{"compound": "lead cadmium selenide Pb₃CdSe₄", "space_group": "#123", "system": "+2% (100) biaxial strain", "method": "MACE-MPA-0 (machine-learned potential)", "volume [A^3/atom]": 29.3}
{"compound": "Sn3HfSSe7", "space_group": "Cm", "method": "r2SCAN+rVV10", "lattice parameter a [Å]": 25.56, "unit cell dimension b [Å]": 3.780, "cell parameter along the c axis [Å]": 6.617, "mass density [g/cm^3]": 5.989, "average nearest-neighbor distance [Å]": 2.663, "lattice parameter β (conventional cell) [°]": 103.9}
{"compound": "intermetallic PdAu₆In₂", "space_group": "#12", "method": "SevenNet-l3i5 (machine-learned potential)", "Voigt–Reuss–Hill shear modulus [GPa]": 7.33, "VRH Young's modulus [GPa]": 21.53, "ν_VRH": 0.469, "aggregate compressional wave velocity VP [km/s]": 2.877, "isotropic aggregate VS [km/s]": 0.698, "elastic-constant Debye temperature TD [K]": 89.52}
{"compound": "BiMg₂KCsSb", "space_group": "#39", "method": "optPBE-vdW", "calculated band gap [eV]": 0.71}
{"compound": "cubic CaSiO₃ perovskite", "system": "-3% axial strain in the [001] direction", "lab value": "unstrained CaSiO3 (P-1): volume = 13.26 Å³/atom (diffraction)", "method": "PBEsol", "volume [A^3/atom]": 9.0}
{"compound": "ZrTiTe4", "space_group": "P2/m", "system": "+2% uniaxial strain along [001]", "method": "v2-sregTM", "electronic density of states near the Fermi level (within about 0.2 eV) [states/eV per atom]": 0.339}
{"compound": "beryllium mercury telluride Be₃HgTe₄", "space_group": "#215", "method": "r2SCAN", "E_form [eV atom⁻¹]": -0.34}
{"compound": "hexagonal close-packed Ar", "lab value": "Ar (Fm-3m): band gap = 14.2 eV (exciton series limit in absorption and reflection)", "method": "rVV10", "calculated lowest direct band-gap energy E_dir [eV]": 8.321}
{"compound": "tantalum iridium oxide Ta₂IrO₆", "space_group": "#164", "system": "with the lattice vectors of Ru₂IrO₆", "method": "SevenNet-l3i5 (machine-learned potential)", "Voigt–Reuss–Hill shear modulus [GPa]": 74.79, "VRH Young's modulus [GPa]": 209.6, "C11 [GPa]": 466.6, "C12 [GPa]": 295.9, "C13 [GPa]": 327.8, "C33 [GPa]": 368.3}
{"compound": "Hg₄CdSe₃STe", "space_group": "#20", "system": "+2% (010) biaxial strain", "method": "HSEsol", "volume [A^3/atom]": 28.9}
{"compound": "Cu2SiSe3", "space_group": "Cc", "system": "+1.5% biaxial strain in the (100) plane", "method": "LC-ωPBE", "strong optical absorption onset E_onset at 10 μm⁻¹ [eV]": 6.321, "power reflection coefficient at 589 nm [%]": 15.16, "RI at 589 nm": 2.275, "k (589 nm)": 0.000, "RI at 193 nm": 3.319, "k (193 nm)": 0.274}
{"compound": "MnNiSn", "space_group": "F-43m", "method": "PBEsol", "electronic density of states near the Fermi level (within about 0.2 eV) [states/eV per atom]": 0.564, "Fermi velocity averaged over the Fermi surface [10⁵ m/s]": 4.777, "spin polarization around the Fermi energy [%]": 7.81, "Voigt–Reuss–Hill shear modulus [GPa]": 43.71, "VRH Young's modulus [GPa]": 115.9, "C11 [GPa]": 168.8}
{"compound": "Hf4Ru3Zn", "space_group": "P4/mmm", "method": "r2SCAN+rVV10", "electronic density of states near the Fermi level (within about 0.2 eV) [states/eV per atom]": 0.220}
{"compound": "C₄H₇I₂NS₂", "space_group": "#9", "system": "+1.6% axial strain in the [010] direction", "method": "DSH+SOC", "calculated band gap [eV]": 4.07}
{"compound": "AsN9", "space_group": "R-3", "system": "on the lattice of SbN9", "method": "r2SCAN+D3(BJ)", "electron effective mass m* [m_e]": 2.12}
{"compound": "indium fluoride InF", "space_group": "#225", "method": "LDA", "directional harmonic mean hole mass ⟨1/mh*⟩⁻¹ [m_e]": 0.113}
{"compound": "lanthanum palladium arsenide La₂PdAs₂", "space_group": "#194", "method": "r2SCAN+SOC", "electronic density of states near the Fermi level (within about 0.2 eV) [states/eV per atom]": 0.173}
{"compound": "intermetallic La₃Co₇Pd₂", "space_group": "#166", "method": "LDA", "magnetic moment [Bohr magnetons per atom]": 0.60}
{"compound": "intermetallic HfIrSn", "space_group": "#216", "method": "mBEEF", "E_form [eV atom⁻¹]": -0.83}
{"compound": "Ba2Cu4Sn3Bi", "space_group": "P-4m2", "system": "+1% biaxial strain in the (100) plane", "method": "PBEsol", "remark": "doubtful", "electronic density of states near the Fermi level (within about 0.2 eV) [states/eV per atom]": 0.534}
{"compound": "barium yttrium lithium telluride BaYLiTe₃", "space_group": "#11", "method": "HSE06", "calculated band gap [eV]": 1.57}
{"compound": "TaMoCo3Ni3", "space_group": "Amm2", "method": "PBEsol", "incompressibility [GPa]": 270}
{"compound": "potassium scandium niobium oxide KSc₂NbO₆", "space_group": "#12", "method": "MS-PBEl", "remark": "doubtful: it includes the strain energy of another functional's geometry", "E_form [eV atom⁻¹]": -2.89}
{"compound": "Al7PSb6", "space_group": "I-4m2", "system": "+1.5% uniaxial strain along [100], other dimensions held", "method": "r2SCAN", "calculated lowest direct band-gap energy E_dir [eV]": 1.067}
{"compound": "intermetallic LuZr₄In", "space_group": "#65", "method": "LDA", "electronic density of states near the Fermi level (within about 0.2 eV) [states/eV per atom]": 1.141}
{"compound": "molybdenum niobium sulfide MoNbS₄", "space_group": "#38", "method": "HISS", "remark": "doubtful: it includes the strain energy of another functional's geometry", "E − E(Pmmn ordering) [meV per atom]": 10.76}
{"compound": "intermetallic MnGa₂Al₆", "space_group": "#189", "system": "-2% axial strain in the [0001] direction", "method": "LDA", "electronic density of states near the Fermi level (within about 0.2 eV) [states/eV per atom]": 0.303}
{"compound": "LiIBr₂", "space_group": "#166", "method": "r2SCAN", "electron effective mass m* [m_e]": 0.37}
{"compound": "Pb3Sc2O6", "space_group": "I4/mmm", "method": "r2SCAN", "electron effective mass m* [m_e]": 0.44}
{"compound": "Pb2CdSnTe4", "space_group": "F222", "method": "BEEF-vdW", "electronic density of states near the Fermi level (within about 0.4 eV) [states/eV per atom]": 0.086}
{"compound": "CrBO₄", "space_group": "#82", "method": "PET-OMat-S (machine-learned potential)", "remark": "without LO-TO splitting", "highest-frequency Γ mode without LO–TO splitting [cm^-1]": 915}
{"compound": "Cs2AlGaC4O12", "space_group": "P-1", "method": "RS-DDH", "calculated band gap [eV]": 7.99}